Calculated properties

formula	symmetry	case	functional	volume [Å³/atom]	experiment
hexagonal cadmium telluride	P6_3mc	-	MACE-MPA-0 (machine-learned potential)	36.9	CdTe (F-43m): volume 34.01 Å³/atom (diffraction)
B2 YZn	Pm-3m	-1% biaxial strain in the (111) plane	PBEsol	21.5	unstrained YZn (Pm-3m): volume 22.90 Å³/atom (diffraction)
calcium osmium sulfide CaOsS3	I4/mcm	-	MACE-MPA-0 (machine-learned potential)	19.0	-
AlN	F-43m	+1.5% uniaxial strain along [111]	PBE	10.8	unstrained AlN (P63mc): volume 10.43 Å³/atom (diffraction)
titania (TiO2)	P3_121	uniaxial [0001] strain of +1%	Buckingham (force field)	21.4	unstrained TiO2 (P42/mnm): volume 10.38 Å³/atom (diffraction)
W3Al	Immm	+3.6% uniaxial strain along [001]	EAM (force field)	16.8	-
Sn2Sb2O5	P-3m1	-	r2SCAN+rVV10	15.7	-
InGa3Al2N6	Cm	+3% biaxial strain in the (001) plane	LDA	11.8	-